DFT results

PtSn2 (space group Pnnm) / PET-OMAD-S (machine-learned potential) / cell volume per atom: 22.6 Å^3/atom [experiment: PtSn2 (Fm-3m): volume = 22.19 Å³/atom (diffraction)]
Ta3ZrW2 (space group P4/mmm) / r²SCAN-L / cell volume per atom: 18.2 Å^3/atom
MoRu (space group Pm-3m) / LDA / cell volume per atom: 14.2 Å^3/atom
Cd2ZnSe3 (space group Cmc2_1) / r2SCAN / cell volume per atom: 26.7 Å^3/atom